1. ordered Ga0.2Al0.8P (space group Cmc2_1, orthorhombic): DFT-HSE06 calculated band gap E_g 2.50 eV
2. BiTa7O19 (space group P-6c2): DFT-HSE06 calculated band gap E_g 4.43 eV
3. BeZnC (space group F-43m, cubic): G0W0 with spin-orbit coupling calculated band gap E_g 1.80 eV
4. Ca2SnGeO6 (space group R3): DFT-r2SCAN calculated band gap E_g 4.08 eV
5. CuHgCdInS4 (space group I-4, tetragonal): r2SCAN+rVV10 calculated band gap E_g 0.27 eV
6. SbS2 (space group C2/m, monoclinic): DFT-HSE06 calculated band gap E_g 1.72 eV
7. CaYCu2O4 (space group I4/mmm, tetragonal): DFT-r2SCAN calculated band gap E_g 0.00 eV
8. CsFe2As2 (space group I4/mmm, tetragonal): DFT-HSE06 calculated band gap E_g 0.90 eV; vs experiment: band gap = 0 eV (122-type iron pnictide, metallic, no gap)
9. Cs6Ta5ReOCl4F30 (space group P1): DFT-HSE06 calculated band gap E_g 2.79 eV
10. SiO2 (silica) (space group I-42d, tetragonal): DFT-HSE06 calculated band gap E_g 7.71 eV; vs experiment: SiO2 (amorphous, fused silica): band gap = 8.7 eV
11. NiBe2Al4 (space group Cmcm, orthorhombic): DFT-PBEsol calculated band gap E_g 0.00 eV
12. KSnSb (space group R3m, rhombohedral): DFT-HSE06 calculated band gap E_g 0.83 eV; vs experiment: KSnSb (P63mc): band gap = 0.54 eV (powder, diffuse reflectance)
13. BeB2CN4 (space group Cm, monoclinic): DFT-HSE06 calculated band gap E_g 4.22 eV
14. Bi2GeTe4 (space group R-3m, rhombohedral): r2SCAN+rVV10 (remark: without spin-orbit coupling) calculated band gap E_g 0.79 eV; vs experiment: band gap = 0.19 eV (trigonal)
15. Ag2MgSiTe4 (space group Pc, monoclinic): DFT-HSE06 calculated band gap E_g 1.87 eV
16. ordered Ga0.5Al1.5O3 (space group R3, rhombohedral): DFT-HSE06 calculated band gap E_g 6.88 eV; vs experiment: Ga0.5Al1.5O3 (alloy, R-3c): band gap = 7.88 eV (film, XPS energy-loss onset)
17. K4Ba3Bi7O21 (space group R-3m, rhombohedral): r2SCAN+rVV10 calculated band gap E_g 0.00 eV
18. CdZnAs2P2 (space group C2221): DFT-HSE06 calculated band gap E_g 1.37 eV
19. K3CuSn4 (space group Pmmn): DFT-HSE06 calculated band gap E_g 0.88 eV
20. FeVO3 (space group R-3, rhombohedral): r2SCAN+U calculated band gap E_g 0.57 eV
21. LiAu (lithium auride) (space group Fm-3m, cubic), treated as non-magnetic: DFT-HSE06 calculated band gap E_g 0.00 eV
22. ordered In0.5Al0.5F2 (space group Imma, orthorhombic): an optimally tuned hybrid with spin-orbit coupling calculated band gap E_g 2.70 eV
23. BaNi3O6 (space group C2/m, monoclinic): DFT-HSE06 calculated band gap E_g 2.10 eV
24. Ra6LuAc(BO3)6 (space group R-3, rhombohedral): PBE0 calculated band gap E_g 6.31 eV